DFT results

Q: What does r²SCAN+rVV10 give for tetragonal praseodymium oxytelluride (Pr₂O₂Te) [I4/mmm, #139]?
A: The G-modulus is 40 GPa and the Young's modulus (Y) is 102 GPa.

Q: What does r²SCAN+rVV10 give for tetragonal WMo₂Sb₄AsTe₂ [I4/mmm, #139]?
A: The G-modulus is 87 GPa and the Young's modulus (Y) is 213 GPa.

Q: What does r²SCAN+rVV10 give for rhombohedral indium monosulfide (InS) [R3̄m, #166]?
A: The G-modulus is 17 GPa and the Young's modulus (Y) is 43 GPa.

Q: What does DFT (r2SCAN) give for orthorhombic LiAgIn₂Te₄ [P222₁, #17]?
A: The G-modulus is 13 GPa and the Young's modulus (Y) is 34 GPa.

Q: What does DFT (r2SCAN) give for tetragonal Hf₅CN₄ [I4/m, #87]?
A: The G-modulus is 179 GPa and the Young's modulus (Y) is 441 GPa.

Task: estimate the DFT (r2SCAN) result for hexagonal ScRuGe [P6̄2m, #189].
Answer: G-modulus 90 GPa and Young's modulus (Y) 228 GPa

Q: What does r²SCAN+rVV10 give for orthorhombic Ho₃AsSeS [Imm2, #44]?
A: The G-modulus is 56 GPa and the Young's modulus (Y) is 141 GPa.

Task: estimate the r²SCAN+rVV10 result for rhombohedral MgSi₂As₂Br₂ [R3̄m, #166].
Answer: G-modulus 20 GPa and Young's modulus (Y) 48 GPa

Task: estimate the r²SCAN+U result for Th2S3-type Ti2O3 [Pnma].
Answer: G-modulus 131 GPa and Young's modulus (Y) 321 GPa
In experiments on Ti2O3 (R-3c), the shear modulus is 94.5 GPa.

Task: estimate the r²SCAN+D4 result for HfSi2As2S2 [P-3m1].
Answer: G-modulus 25 GPa and Young's modulus (Y) 61 GPa

Task: estimate the r²SCAN+rVV10 result for SbAsO4 [P21/m].
Answer: G-modulus 22 GPa and Young's modulus (Y) 55 GPa

Q: What does r²SCAN+U give for 2H-CuAlO2 [P63/mmc]?
A: The G-modulus is 83 GPa and the Young's modulus (Y) is 218 GPa.

Q: What does r²SCAN+U give for monoclinic FeGaRh₂O₆ [Pc, #7]?
A: The G-modulus is 90 GPa and the Young's modulus (Y) is 240 GPa.

Task: estimate the r²SCAN+U result for orthorhombic sodium cuprate(III) (NaCuO₂) [Pmmn, #59].
Answer: G-modulus 50 GPa and Young's modulus (Y) 123 GPa

Q: What does DFT (r2SCAN) give for tetragonal ordered Sr₀.₅Ca₀.₅NiH₃ [P4/mmm, #123]?
A: The G-modulus is 55 GPa and the Young's modulus (Y) is 138 GPa.

Task: estimate the r²SCAN+U result for Nb3V2O6 [R3].
Answer: G-modulus 87 GPa and Young's modulus (Y) 221 GPa

Task: estimate the DFT (r2SCAN) result for orthorhombic WReB₄ [Pmmn, #59].
Answer: G-modulus 283 GPa and Young's modulus (Y) 663 GPa

Q: What does r²SCAN+rVV10 give for monoclinic InZr₂Se₄ [P2/m, #10]?
A: The G-modulus is 20 GPa and the Young's modulus (Y) is 51 GPa.

Task: estimate the DFT (r2SCAN) result for monoclinic NdY₂Ta₃O₁₂ [C2/c, #15].
Answer: G-modulus 72 GPa and Young's modulus (Y) 188 GPa

Task: estimate the r²SCAN+rVV10 result for tetragonal MgVS₂ [P4/mmm, #123].
Answer: G-modulus 62 GPa and Young's modulus (Y) 151 GPa

Q: What does r²SCAN+rVV10 give for γ′-gallium selenide [R3̄m, #166]?
A: The G-modulus is 20 GPa and the Young's modulus (Y) is 50 GPa.

Q: What does DFT (r2SCAN) give for tetragonal PbSc₂O₂ [I4/mmm, #139]?
A: The G-modulus is 31 GPa and the Young's modulus (Y) is 82 GPa.

Task: estimate the DFT (r2SCAN) result for hexagonal ordered Sr₀.₂₅Ca₀.₇₅GaSi [P6̄m2, #187].
Answer: G-modulus 43 GPa and Young's modulus (Y) 104 GPa

Task: estimate the DFT (r2SCAN) result for HfZr5N8 [Cm].
Answer: G-modulus 126 GPa and Young's modulus (Y) 322 GPa

Task: estimate the r²SCAN+rVV10 result for trigonal Tl₂ScInS₄ [P3̄m1, #164].
Answer: G-modulus 30 GPa and Young's modulus (Y) 77 GPa

Task: estimate the r²SCAN+rVV10 result for tetragonal BiScO₄ [P4̄2₁m, #113].
Answer: G-modulus 77 GPa and Young's modulus (Y) 199 GPa

Task: estimate the DFT (r2SCAN) result for Mo3S4 [R-3].
Answer: G-modulus 28 GPa and Young's modulus (Y) 75 GPa

Task: estimate the r²SCAN+rVV10 result for rhombohedral Hg₃Mo₈Se₁₆ [R3m, #160].
Answer: G-modulus 23 GPa and Young's modulus (Y) 59 GPa

Task: estimate the DFT (r2SCAN) result for tetragonal YB₂C₂ [P4/mbm, #127].
Answer: G-modulus 131 GPa and Young's modulus (Y) 318 GPa
Experimentally, it has a shear modulus of 87 GPa (polycrystal) and a Young's modulus of 207 GPa (polycrystal).

Q: What does DFT (r2SCAN) give for rhombohedral Ti₃TaN₄ [R3̄m, #166]?
A: The G-modulus is 184 GPa and the Young's modulus (Y) is 459 GPa.

Q: What does DFT (r2SCAN) give for trigonal Sc₈MoB₁₂O₃ [P3̄m1, #164]?
A: The G-modulus is 178 GPa and the Young's modulus (Y) is 414 GPa.

Task: estimate the DFT (PBEsol) result for half-Heusler ZrNiGe [F4̄3m, #216].
Answer: G-modulus 87 GPa and Young's modulus (Y) 218 GPa